Simulation summary

r²SCAN+SOC gives the iridium gallium boride Ir₃Ga₂B (Pmm2) (remark: doubtful: it includes the strain energy of another functional's geometry) a formation energy of -0.35 eV/atom. GGA-PBEsol gives SrPd2Au4 (I4/mmm) a bulk modulus of 128 GPa. vdW-DF-cx predicts that Mg₃NSb (Pm3̄m) (under biaxial strain of -1.6% in the (001) plane) has a volume of 16.6 Å³/atom. r²SCAN+D3(BJ)-ATM+SOC gives Al₄InP₄Sb (R3m) (remark: doubtful: it includes the strain energy of another functional's geometry) a formation energy of -0.51 eV/atom. AM05 gives MgY2Cd (P4mm) a density of states within about 0.2 eV of the Fermi level of 1.069 states/eV per atom and a mean Fermi velocity of 3.478 10⁵ m/s. GGA-PBEsol predicts that ZrTa₅ intermetallic (Cmmm) has a volume of 18.3 Å³/atom. rev-vdW-DF2 gives HfTaIn₄ intermetallic (P4/mmm) a formation energy of 0.00 eV/atom. r2SCAN meta-GGA gives the tantalum nickel silicide TaNiSi (F4̄3m) (under biaxial strain of +2% in the (001) plane) a lowest optical phonon at the zone centre (negative if imaginary) of 222.0 cm⁻¹, a resistivity from phonons at 300 K (in the basal plane) of 72.23 μΩ cm, a resistivity from phonons at 300 K (along c) of 65.59 μΩ cm, an electron-phonon coupling constant λ of 1.134 and an electrons' mean free path at 300 K of 1.540 nm. PET-MAD-S 1.6 (machine-learned potential) gives Pb₃SeTe₂ (P3̄m1) a formation energy of -0.57 eV/atom. HSE06 hybrid DFT gives copper aluminium diselenide (P3m1) a volume of 22.2 Å³/atom. As measured, CuAlSe2 (I-42d) has a volume of 21.54 Å³/atom (diffraction). HSE06 hybrid DFT gives the lanthanum zinc silicide LaZn₃Si (Fmm2) a calculated band gap of 0.00 eV. SevenNet-0 (machine-learned potential) predicts that the yttrium ruthenium aluminum silicide Y₃RuAl₃Si₂ (P6̄2m) has a shear modulus (Hill average) of 25.44 GPa, a Young's modulus (Hill average) of 69.81 GPa, an elastic constant C11 of 110.2 GPa, an elastic constant C12 of 75.43 GPa, an elastic constant C13 of 76.90 GPa and an elastic constant C33 of 150.1 GPa.